Simulation summary

Task: estimate the HSE06 result for Ag2MgS4Sn [No. 121].
Answer: calculated E_gap 1.64 eV

Q: What does r²SCAN give for CGaTa2 MAX phase?
A: The calculated E_gap is 0.00 eV.

Task: estimate the HSE06 result for PZT 50/50 [No. 99].
Answer: calculated E_gap 3.47 eV

Task: estimate the HSE06 result for Pd6S8Te [No. 225].
Answer: calculated E_gap 0.44 eV

Q: What does HSE06 give for Bi24O41V2 [No. 16]?
A: The calculated E_gap is 2.80 eV.

Q: What does r²SCAN give for RuO(OH) [P21/c]?
A: The calculated E_gap is 0.52 eV.

Task: estimate the HSE06 result for InNaSb2 [No. 39].
Answer: calculated E_gap 0.00 eV

Task: estimate the HSE06 result for LuSc5Au6Sb8 [R3m].
Answer: calculated E_gap 0.00 eV

Q: What does HSE06 give for HfTi2O6 [I41/amd]?
A: The calculated E_gap is 3.66 eV.

Q: What does r²SCAN give for Bi3Na [No. 47]?
A: The calculated E_gap is 0.00 eV.

Task: estimate the DD-r²SCANH with spin-orbit coupling result for SrSiTeO6 [P312].
Answer: calculated E_gap 7.32 eV

Q: What does HSE06 give for Ca2Li2Ni4Sb7Sc3Zn3 [No. 119]?
A: The calculated E_gap is 0.16 eV.

Task: estimate the DD-RSH-CAM result for calcite-type scandium borate [No. 167].
Answer: calculated E_gap 8.41 eV

Task: estimate the r²SCAN+rVV10 result for Au11Ga20K [No. 123].
Answer: calculated E_gap 0.00 eV

Task: estimate the r²SCAN+rVV10 result for Cs3STe3V [No. 62].
Answer: calculated E_gap 1.29 eV

Task: estimate the HSE06 result for Fe2O3Pr2Te2 [No. 139] (remark: 4f levels left out).
Answer: calculated E_gap 2.23 eV

Q: What does r²SCAN give for indium monosulfide [No. 61]?
A: The calculated E_gap is 2.23 eV.
In the lab, InS (β, orthorhombic, Pnnm) shows a band gap of 2.07 eV (indirect).

Task: estimate the HSE06 result for Al2O7Si2 [No. 31].
Answer: calculated E_gap 6.80 eV

Q: What does TASK give for Ga7InSe11 [No. 1]?
A: The calculated E_gap is 2.49 eV.

Task: estimate the HSE06 result for HfO4Ra2 [No. 55].
Answer: calculated E_gap 4.00 eV

Q: What does HSE06 give for O5S2Sn2Y2 [No. 139]?
A: The calculated E_gap is 1.99 eV.

Task: estimate the r²SCAN result for Li2S3Ti [No. 148].
Answer: calculated E_gap 0.96 eV

Task: estimate the HSE06 result for Al5Mn6Si6 [No. 107].
Answer: calculated E_gap 0.35 eV

Task: estimate the HSE06 result for CdI2-type zirconium diselenide.
Answer: calculated E_gap 0.96 eV
In the lab, it shows a band gap of 1.12 eV (single crystal, optical absorption).

Q: What does r²SCAN give for trimanganese silicide [No. 139]?
A: The calculated E_gap is 0.00 eV.
Measurements on Mn3Si (Fm-3m) find a band gap of 0 eV (metallic, no gap).

Q: What does r²SCAN give for KNbS2 [No. 11]?
A: The calculated E_gap is 0.00 eV.

Q: What does HSE06 give for Co5Ge5Li3ScTiV3 [No. 44]?
A: The calculated E_gap is 0.00 eV.

Q: What does HSE06 give for Al2As4HgSn [No. 121]?
A: The calculated E_gap is 0.96 eV.

Task: estimate the HSE06 result for FGe4Na5Nd4O16 [No. 82] (remark: 4f levels left out).
Answer: calculated E_gap 5.62 eV

Q: What does GW (G₀W₀@r²SCAN) give for Al18Fe8Si5 [No. 148] (start: r²SCAN)?
A: The calculated E_gap is 0.36 eV.

Task: estimate the r²SCAN result for Fr2Rb2Se [No. 166].
Answer: calculated E_gap 0.00 eV

Q: What does HSE06 give for Al2O6Se [No. 150]?
A: The calculated E_gap is 4.60 eV.